Computed values

ScInMg₂Al₂O₈ (space group Pm), at 3 GPa; r²SCAN (remark: doubtful); harmonic mean of the directional hole effective masses 3.227 m0
InB7N8 (space group Amm2), at 1 GPa; rev-vdW-DF2; largest N–ligand distance in the first coordination shell 1.568 Å; volumetric strain -2.678 %
ordered Sn₀.₅Ge₀.₅O₂ (space group Cmmm), ε_biax = -1.5% in the (010) plane; GGA-PBE; lattice constant a 6.429 Å; b lattice parameter 6.669 Å; unit-cell edge length c 3.040 Å; mass per unit volume 6.505 g/cm³; average nearest-neighbor distance 1.926 Å; smallest first-neighbour distance of oxygen 1.877 Å
YNiBO₄ (space group Pnma); PBE+U; net magnetic moment μ 0.0 μ_B/atom
LaAsTe3 (space group P21/m), +3% uniaxial strain along [100]; MACE-MPA-0 (machine-learned potential) (remark: doubtful: it relaxed to a cell whose proportions differ from the given one's by over 8%); E(ε) − E(0) 5.432 meV per atom; σ (uniaxial, tension positive) 1.814 GPa
Mg2SiGeO6 (space group R3); MACE-MPA-0 (machine-learned potential); formation energy from the elements -2.5 eV atom⁻¹
HfBiCl, sheet, +3% biaxial strain in its plane; GGA-PBE (remark: doubtful); WF 3.7 eV
Hf₃S₄Se₂, ultrathin sheet, uniaxial strain εyy = +1%, y in-plane and ⊥ shortest lattice vector; GGA-PBE (remark: doubtful); electron band mass 0.42 m0
In3Cu5O4 (space group C2/m), at 5 GPa; GGA-PBE; lattice constant a 8.499 Å; b lattice parameter 5.911 Å; mass per unit volume 6.580 g/cm³; average nearest-neighbor distance 1.983 Å
1T-niobium(IV) selenide, ε_biax = -3% in the (0001) plane; optB88-vdW; lowest zone-centre optic mode frequency (negative when imaginary) 146.1 1/cm
ordered ReS₀.₅Te₁.₅ (space group P3m1); rVV10; formation energy from the elements 0.2 eV atom⁻¹
LiBiO₃ (lithium bismuthate) (space group R3̄c); SevenNet-0+D3(BJ) (machine-learned potential) (remark: without LO-TO splitting); ω_max(Γ) 600 1/cm
Ba₂MnCdO₄ (space group P4/mmm), ε_biax = +2.4% in the (001) plane; MACE-MPA-0 (machine-learned potential); E(ε) − E(0) 6.956 meV per atom; avg. in-plane stress (+ = tension) 2.350 GPa
KLiBi₂O₆ (space group R32), at 9 GPa; PET-OMAD-S (machine-learned potential); volume 13 Å^3/atom
cubic trilithium bismuthide; rVV10; K0 28 GPa
Nb₄IrCu₃ (space group P4/mmm); r²SCAN (remark: doubtful: it includes the strain energy of another functional's geometry); formation energy from the elements -0.1 eV atom⁻¹
LaLuSc₂O₆ (space group P3̄m1), ε_biax = +0.5% in the (0001) plane; CHGNet 0.3.0 (machine-learned potential); E(ε) − E(0) 0.446 meV per atom; avg. in-plane stress (+ = tension) 0.907 GPa
Cs₆OCl₄ (space group R3̄c); GGA-PBEsol; lattice constant a 13.13 Å; unit-cell edge length c 16.52 Å; mass per unit volume 3.861 g/cm³; average nearest-neighbor distance 3.052 Å; smallest first-neighbour distance of oxygen 2.815 Å; largest O–ligand distance in the first coordination shell 2.815 Å [observed: a = 13.247, c = 16.58 Å (diffraction)]
GaAs (space group P63/mmc); GFN1-xTB (tight binding); K0 65 GPa [observed: GaAs (zincblende, F-43m): bulk modulus 74.8 GPa]
La₇Ni₄B₉ (space group C2/m); GGA-PBE; max. atomic spin moment ms 0.000 μ_B
NbMoSe₃S, ultrathin sheet; GGA-PBE (remark: doubtful); WF 5.6 eV
SnSb (tin antimonide) (space group P4/mmm), under uniaxial strain of -0.75% in the [110] direction; GGA-PBEsol; DOS within ~0.2 eV of EF 0.567 states/eV per atom
CuSn₅O₆ (space group Cm); MACE-MPA-0 (machine-learned potential); volume 20 Å^3/atom
PbSi₃CGe₃ (space group R3m); PET-OMat-S (machine-learned potential); elastic constant C44 31.95 GPa; Hill-averaged Poisson ratio 0.323; speed of sound (longitudinal, polycrystalline) 4.628 km s⁻¹; polycrystalline shear wave velocity 2.367 km s⁻¹; θD from the mean sound velocity 287.9 K